SevenNet-l3i5 (machine-learned potential) predicts that TaNbCr4 [F-43m, no. 216] has an atomic volume of 14.0 Å3/atom.
CHGNet 0.3.0 (machine-learned potential) gives Pt2Si [P-62m] (at 5 GPa) (remark: doubtful: it relaxed to a cell whose proportions differ from the given one's by over 8%) an atomic volume of 14.7 Å3/atom. In experiments on Pt2Si (I4/mmm) at ambient pressure, the volume is 15.49 Å³/atom (diffraction).
DFT-LDA gives Ga3AlN2AsP [Cm] (+1.5% biaxial strain in the (010) plane) an atomic volume of 15.6 Å3/atom.
GGA-PBEsol gives BaSrZr2O6 [P4/mmm, no. 123] an atomic volume of 14.4 Å3/atom.
PET-MAD-S 1.6 (machine-learned potential) gives SrGa2 [P6/mmm] (-3% uniaxial strain along [1-100]) an atomic volume of 24.9 Å3/atom.
GGA-PBEsol gives SrLi3AuSb2 [R3m] an atomic volume of 21.7 Å3/atom.
GGA-PBE gives TaCu [Pm-3m, no. 221] (initial structure: CsCl type) an atomic volume of 15.2 Å3/atom.
SCAN predicts that B3 titanium carbide has an atomic volume of 13.1 Å3/atom. Measurements on TiC (Fm-3m) find a volume of 10.13 Å³/atom (diffraction).
r²SCAN gives Al2O3 [R3m] (-3% biaxial strain in the (0001) plane) an atomic volume of 8.6 Å3/atom. Experiment gives unstrained Al2O3 (R-3c) a volume of 8.47 Å³/atom (diffraction).
PET-OMAD-S (machine-learned potential) predicts that NbWCN [Pmma, no. 51] (under biaxial strain of -4.5% in the (001) plane) has an atomic volume of 9.8 Å3/atom.
GGA-PBEsol gives TiNbO4 [I-4m2, no. 119] (under biaxial strain of +2.4% in the (001) plane) an atomic volume of 12.2 Å3/atom.
PET-OMat-S (machine-learned potential) gives manganese sulfide (MnS) [R-3m, no. 166] an atomic volume of 15.4 Å3/atom. In the lab, MnS (F-43m) shows a volume of 21.95 Å³/atom (diffraction).
PET-OMAD-S (machine-learned potential) predicts that WSnO4 [Cmmm, no. 65] has an atomic volume of 11.9 Å3/atom. In the lab, WSnO4 (Pnna) shows a volume of 13.65 Å³/atom (diffraction).
MACE-MPA-0 (machine-learned potential) gives TaTiO4 [Cmmm] an atomic volume of 11.4 Å3/atom.
GGA-PBEsol predicts that Fe2ZnHgSb4 [P-3m1] has an atomic volume of 20.2 Å3/atom.
MACE-MPA-0+D3(BJ) (machine-learned potential) gives CdHgTe2 [P3m1] an atomic volume of 35.2 Å3/atom.
SevenNet-l3i5 (machine-learned potential) predicts that NaLiY2Te4 [Cm] has an atomic volume of 30.7 Å3/atom.
PET-OMat-S+D3(BJ) (machine-learned potential) gives In5GaPAs5 [P3m1, no. 156] (under biaxial strain of +1.5% in the (0001) plane) an atomic volume of 27.7 Å3/atom.
r²SCAN predicts that PbGe5 [I-4m2, no. 119] has an atomic volume of 25.6 Å3/atom.
GGA-PBEsol gives Ga3AlAs2Bi2 [Cm, no. 8] an atomic volume of 26.9 Å3/atom.
MACE-MPA-0 (machine-learned potential) gives KLaSnNbO6 [F-43m] (at 2.5 GPa) an atomic volume of 13.4 Å3/atom.
GGA-PBEsol predicts that TiZrO4 [P-4m2, no. 115] has an atomic volume of 10.4 Å3/atom.
GGA-PBE predicts that Al4AsN3 [P-43m] has an atomic volume of 13.4 Å3/atom.
GGA-PBEsol gives MgNi2Si [P63/mmc, no. 194] an atomic volume of 13.1 Å3/atom.
GGA-PBE predicts that Cd5HgSTe5 [Cm, no. 8] has an atomic volume of 35.0 Å3/atom.
vdW-DF-cx gives InGaSe2 [P4/mmm, no. 123] an atomic volume of 22.8 Å3/atom.
DFT-LDA predicts that SrBaHf2O6 [P4/mmm] has an atomic volume of 13.7 Å3/atom.
GGA-PBE gives Zn3SSeTe [P3m1] (-0.75% biaxial strain in the (0001) plane) an atomic volume of 24.1 Å3/atom.
r²SCAN gives HgPtAs [P4/nmm] (at 1.5 GPa) an atomic volume of 18.7 Å3/atom.
GGA-PBEsol predicts that B2NAs [Pm, no. 6] has an atomic volume of 10.1 Å3/atom.
PET-OMat-S (machine-learned potential) predicts that epsilon-nickel nitride (under biaxial strain of -1% in the (0001) plane) has an atomic volume of 9.8 Å3/atom.
DFT-LDA gives hcp La [P63/mmc] (started as hcp) an atomic volume of 35.3 Å3/atom. As measured, La (Fm-3m) has a volume of 37.03 Å³/atom (diffraction).